{"compound": "C15 Fe2Lu", "experimental value": "ordered moment = 1.7 μB (C15 cubic Laves, for Fe, neutron diffraction)", "method": "DFT (LDA)", "spin magnetic moment of Lu [μ_B]": 0.15, "spin magnetic moment of Fe [μ_B]": 1.39}